At the HSE06 hybrid DFT level, orthorhombic CrTi2 in #63 shows a lowest zone-center optical phonon frequency (negative if imaginary) of 100.6 cm^-1.

At the PET-OMat-S (machine-learned potential) level, orthorhombic InCu2La2 in #71 shows a lowest zone-center optical phonon frequency (negative if imaginary) of 76.97 cm^-1.

At the B1WC level, Zn4TeSe3 in P-43m shows a calculated energy gap of 1.94 eV.

According to vdW-DF-C09, BaMn2Sb2 in I4/mmm (+1% uniaxial strain along [100]) (remark: not the ground state) has a D(E) averaged from about 0.2 eV below to about 0.2 eV above EF of 0.850 states/eV per atom, a spin polarisation of the electronic states near the Fermi level of -41.93 % and a highest spin magnetic moment among all atomic sites of 3.429 μ_B. In the lab, unstrained BaMn2Sb2 (tetragonal ThCr2Si2-type, I4/mmm) shows an ordered moment of 3.83 μB (single crystal, for Mn, 6 K, single-crystal neutron diffraction).

According to GGA-PBEsol, tetragonal NiAgRu2 in #99 has an E_form of 0.24 eV/atom.

At the DFT-LDA level, hexagonal Sn3Ag2Ba in #191 shows an E_form of -0.33 eV/atom.

At the rev-vdW-DF2 level, tetragonal ordered Mg0.25Cd0.25Zn0.5S in #82 shows an electron effective mass m* of 0.18 m0.

According to HSE06 hybrid DFT, La2HfZrO7 in Cm (at 10 GPa) has a calculated energy gap of 4.61 eV.

According to PET-MAD-S 1.6 (machine-learned potential), In3NPSb in P3m1 has a V/N of 24.7 A^3/atom.

According to GGA-PBEsol, tetragonal Ga2SbBi in #122 has a D(E) averaged from about 0.2 eV below to about 0.2 eV above EF of 0.041 states/eV per atom.

At the r2SCAN meta-GGA level, cubic Laves phase Cr2Ta (+2.25% biaxial strain in the (111) plane) shows a lattice constant a of 6.947 Å, a density ρ of 11.31 g/cc, a nearest-neighbor distance averaged over all atoms of 2.553 Å, a min. Ta–1NN distance of 2.819 Å, a maximum distance from Ta to its first-shell neighbors of 3.033 Å and a (111) out-of-plane strain of -2.251 %. As measured, unstrained Cr2Ta (low-temperature, MgCu2 type, Fd-3m) has a = 6.961 Å. As measured, unstrained Cr2Ta (phase not stated) has a density of 11.23 g/cm³ (X-ray density).

At the HSE06 hybrid DFT level, rhombohedral GaZn3Ni3 in #166 shows a V/N of 13.2 A^3/atom.